{"formula": "CdIn2GeN4", "sg": "I-42m", "case": "Si on In's site", "xc": "a hydrogen-like model (on r2SCAN+rVV10's band mass)", "remark": "a hydrogen-like estimate", "defect's donor level, below the conduction-band bottom [eV]": 0.01, "defect's deepest level, from the nearer band edge [eV]": 0.01}
{"formula": "Ta₄Rh₃", "sg": "No. 191", "xc": "r2SCAN", "net moment [μB per atom]": 0.00}
{"formula": "In₄Se₅", "sg": "No. 63", "xc": "r2SCAN+rVV10", "volume [Å³ per atom]": 29.2}
{"formula": "molybdite (molybdenum trioxide)", "xc": "r2SCAN+U", "shear modulus [GPa]": 56, "Young's modulus [GPa]": 135}
{"formula": "Li₃Ta₂VO₆", "sg": "No. 63", "xc": "r2SCAN", "shear modulus [GPa]": 118, "Young's modulus [GPa]": 289}
{"formula": "WIr₆", "sg": "No. 176", "xc": "r2SCAN", "density [g/cm³]": 22.03, "energy above competing phases [meV/atom]": 67, "cohesive energy [eV/atom]": 7.39, "states at Fermi level [per eV per atom]": 0.97}
{"formula": "(0 0 1)-oriented MnSbS₂Br surface", "sg": "No. 12", "xc": "r2SCAN+rVV10", "surface energy [J/m²]": 0.33}
{"formula": "layered perovskite strontium pyroniobate", "sg": "No. 36", "expt.": "density 5.1 g/cm³ (X-ray density)", "xc": "r2SCAN", "density [g/cm³]": 5.15, "energy above competing phases [meV/atom]": -9, "cohesive energy [eV/atom]": 6.50}
{"formula": "(0001)-oriented Sr₂CuO₂Cl surface", "sg": "No. 166", "xc": "r2SCAN", "ionization potential [eV]": 5.57}
{"formula": "Ga₃Sn₄Sb₃O₂₀", "sg": "No. 35", "xc": "LDA", "energy of formation [eV per atom]": -1.95}
{"formula": "RaPb2TeSe2", "sg": "P-3m1", "case": "(01-14) surface", "xc": "r2SCAN+rVV10", "ionization potential [eV]": 4.40}
{"formula": "cesium chromate (Cs₂CrO₄)", "sg": "No. 62", "xc": "r2SCAN", "shear modulus [GPa]": 12, "Young's modulus [GPa]": 31}
{"formula": "cesium magnesium iodide (CsMgI₃)", "sg": "No. 194", "xc": "the study of doping limits (r2SCAN+rVV10, against HSE06's band edges)", "p-type doping limit above the valence-band top [eV]": -0.04, "n-type doping limit below the conduction-band bottom [eV]": 0.70}
{"formula": "RbBiO₃", "sg": "No. 148", "xc": "the study of doping limits (r2SCAN, against HSE06's band edges)", "p-type doping limit above the valence-band top [eV]": 1.83}
{"formula": "Ba2La2Zn13", "sg": "R-3m", "xc": "r2SCAN+rVV10", "energy of formation [eV per atom]": -0.25}
{"formula": "ordered In₀.₂₅Ga₀.₇₅As", "sg": "No. 121", "xc": "r2SCAN+rVV10", "net moment [μB per atom]": 0.00}
{"formula": "(0 0 1)-oriented Ca₄Ti₃O₁₀ surface", "sg": "No. 61", "case": "slab: large", "xc": "the study of adsorption in HSE06 (starting from r2SCAN's structures)", "adsorption energy of OH by HSE06 [eV]": 1.51}
{"formula": "Lu₂HfSnS₆", "sg": "No. 6", "xc": "r2SCAN+rVV10", "volume [Å³ per atom]": 22.6}
{"formula": "RhZnSb", "sg": "F-43m", "xc": "r2SCAN", "volume [Å³ per atom]": 18.7}
{"formula": "(0 0 1)-oriented Mn₃Bi surface", "sg": "No. 59", "case": "slab: large", "xc": "learned potential, on a structure that it relaxed and DFT didn't", "adsorption energy of H by a learned potential, on a structure that it relaxed and DFT didn't [eV]": 0.16, "adsorption energy of S by a learned potential, on a structure that it relaxed and DFT didn't [eV]": 0.47, "adsorption energy of H less that of S by a learned potential, on a structure that it relaxed and DFT didn't [eV]": -0.31}
{"formula": "BeGa₂GeN₄", "sg": "No. 31", "xc": "r2SCAN", "bulk modulus [GPa]": 200}
{"formula": "Na₂BaBi₃ReO₁₃", "sg": "No. 147", "xc": "vdW-DF-cx", "volume [Å³ per atom]": 15.7}
{"formula": "LaZnAsO", "sg": "R-3m", "expt.": "LaZnAsO (tetragonal ZrCuSiAs-type, P4/nmm): band gap 1.5 eV (quoted from earlier work)", "xc": "HSE06", "calculated band gap [eV]": 1.69}
{"formula": "Pt₃Al", "sg": "No. 127", "expt.": "formation enthalpy -280 kJ/mol (quoted from the de Boer 1988 and Pretorius 1991 compilations)", "xc": "r2SCAN", "energy of formation [eV per atom]": -0.74}
{"formula": "Be₃Ge₂SiAs₆", "sg": "No. 122", "xc": "r2SCAN+rVV10", "bulk modulus [GPa]": 81}
{"formula": "Zn₃₀GeTe₂₄S₅", "sg": "No. 5", "xc": "HSEsol", "energy of formation [eV per atom]": -0.57}
{"formula": "(112̄4)-oriented ThRuAlH₂ surface", "sg": "No. 194", "xc": "r2SCAN", "surface energy [J/m²]": 1.31}
{"formula": "Mn2Co2Al7", "sg": "C2/m", "xc": "r2SCAN", "energy of formation [eV per atom]": -0.30}
{"formula": "NaHf₂Ta₅Bi", "sg": "No. 129", "xc": "r2SCAN", "net moment [μB per atom]": 0.00}
{"formula": "zinc orthoperiodate (Zn₅I₂O₁₂)", "sg": "No. 201", "xc": "HSE06", "calculated least direct gap [eV]": 2.69, "calculated band gap with spin-orbit coupling [eV]": 2.70}
{"formula": "(101̄4)-oriented Li₃Mg₂Ni₂ surface", "sg": "No. 166", "case": "spin-paired calculation", "xc": "r2SCAN", "remark": "perhaps lowered by a distortion", "surface energy [J/m²]": 0.79}
{"formula": "CaLaTh₂N₄", "sg": "No. 10", "xc": "r2SCAN", "density [g/cm³]": 8.34, "energy above competing phases [meV/atom]": 26, "cohesive energy [eV/atom]": 6.27, "states at Fermi level [per eV per atom]": 0.22}